CaFeOSe (Pnma): theory against experiment

### Band gap
| source | value | notes |
|---|---|---|
| r²SCANh | 2.63 eV | calculated |
| r²SCAN | 1.35 eV | calculated |
| HSE06 | 3.05 eV | calculated |
| measured | 1.83 eV | optical gap, taking the gap as indirect, at room temperature, by optical absorption, on a single crystal |